Calculated properties

Task: estimate the GGA-PBEsol result for Sc4HfNbCo6 (I4/mmm).
Answer: magnetic moment 0.22 μB per atom

Task: estimate the HSE result for Mn7 Pd1 (Fm-3m, No. 225) (remark: doubtful: the cells may be in different spin or electronic states, so their differences needn't come from the stated change).
Answer: magnetic moment 3.19 μB per atom

Task: estimate the GGA-PBEsol result for Fe3 Ir1 Sc2 (R-3m, No. 166).
Answer: magnetic moment 0.78 μB per atom

Q: What does r2SCAN+rVV10 give for chromium dioxide (Pa-3, No. 205)?
A: The magnetic moment is 0.67 μB per atom.
In experiments on CrO2 (rutile, P42/mnm), the saturation moment per atom is 0.67 μB (0 K).

Q: What does DFT-LDA give for Hf1 Mo3 S5 Te3 (P3m1, No. 156)?
A: The magnetic moment is 0.00 μB per atom.

Q: What does optB86b-vdW give for Fe2Ga2S5 (P-3m1) (+1.2% uniaxial strain along [11-20]) (remark: not the ground state)?
A: The magnetic moment is 0.82 μB per atom.

Task: estimate the rVV10+U result for CoNbO3 (R-3).
Answer: magnetic moment 0.00 μB per atom

Q: What does WC give for CuAl2-type iron distannide (remark: not the ground state)?
A: The magnetic moment is 0.53 μB per atom.

Task: estimate the AM05 result for Co1 Ta5 (Cmmm, No. 65).
Answer: magnetic moment 0.09 μB per atom

Q: What does AM05 give for AuFeI4 (I-4) (remark: not the ground state)?
A: The magnetic moment is 0.80 μB per atom.

Task: estimate the DFT-LDA result for TaMn2Ga (P4/mmm).
Answer: magnetic moment 0.56 μB per atom

Task: estimate the HSE result for Al1 Co1 Mn2 (F-43m, No. 216) (+0.5% strain applied along the [001] axis).
Answer: magnetic moment 2.02 μB per atom
Experiment gives unstrained Al1 Co1 Mn2 (inverse Heusler, F-43m) a saturation moment per atom of 0.5 μB.

Q: What does GGA-PBEsol give for Ba1 Ir1 O6 Pd1 (P312, No. 149) (-2.4% biaxial strain in (0001), no Poisson relaxation)?
A: The magnetic moment is 0.30 μB per atom.

Task: estimate the DFT-LDA result for Cu1 Fe1 Ni2 (P4/mmm, No. 123).
Answer: magnetic moment 0.85 μB per atom

Q: What does DFT-LDA give for Cu1 Ni1 Rh1 (P4mm, No. 99)?
A: The magnetic moment is 0.24 μB per atom.

Task: estimate the BEEF-vdW result for Fe1 Pb2 (P4_2/mnm, No. 136) (remark: not the ground state).
Answer: magnetic moment 0.54 μB per atom

Q: What does GGA-PBEsol give for NbMo2CrO6 (R3) (on the lattice of VMo2CrO6)?
A: The magnetic moment is 0.02 μB per atom.

Q: What does r²SCAN give for Cu4 Mn1 Se4 (I-42m, No. 121) (at p = 16 GPa)?
A: The magnetic moment is 0.36 μB per atom.

Task: estimate the r²SCAN result for Ge1 Mn2 Si1 Y1 (I4mm, No. 107).
Answer: magnetic moment 0.96 μB per atom

Task: estimate the OFR2 result for Fe5 Hf1 (F-43m, No. 216) (at p = 5 GPa).
Answer: magnetic moment 1.76 μB per atom

Task: estimate the GGA-PBEsol result for Cl5 Cu1 F1 Li1 Sr1 (P1, No. 1).
Answer: magnetic moment 0.22 μB per atom

Q: What does M08-SO give for Co1 I6 Sr2 (C2/m, No. 12)?
A: The magnetic moment is 0.33 μB per atom.

Q: What does HISS give for Er1 Na1 O2 (I4_1/amd, No. 141)?
A: The magnetic moment is 0.75 μB per atom.

Q: What does HISS give for Co1 Cr2 O6 Sn1 (R3, No. 146)?
A: The magnetic moment is 0.30 μB per atom.

Task: estimate the r2SCAN+SOC result for CsCl-type cobalt monosilicide (Pm-3m, No. 221) ((001) biaxial strain, ε = -1.5%).
Answer: magnetic moment 0.42 μB per atom

Q: What does WC give for L10 MnPd?
A: The magnetic moment is 0.00 μB per atom.

Task: estimate the HISS result for HfVSi2O7 (C2) (at 4.5 GPa).
Answer: magnetic moment 0.27 μB per atom

Q: What does WC give for Cu3Au-type PtNi3 ((110) biaxial strain, ε = -1%)?
A: The magnetic moment is 0.57 μB per atom.
In experiments on unstrained PtNi3 (Cu3Au type (L1_2), ordered, Pm-3m), the saturation moment per atom is 0.38 μB (annealed, ordered; extrapolated to 0 K).

Task: estimate the HSE result for Ca3 Fe1 Nb2 O9 (P-3m1, No. 164).
Answer: magnetic moment 0.27 μB per atom

Q: What does B3PW91 give for LaMnSbO6 (P312) (-3% biaxial strain in the (10-10) plane, other dimensions held)?
A: The magnetic moment is 0.33 μB per atom.

Q: What does MS1 give for As3 Cd1 Fe1 Sb1 Sn2 (Cm, No. 8) (remark: not the ground state)?
A: The magnetic moment is 0.48 μB per atom.

Q: What does OFR2 give for L12 FePd3 (Pm-3m)?
A: The magnetic moment is 1.08 μB per atom.
As measured, it has a saturation moment per atom of 1.09 μB (experimental moment per formula unit).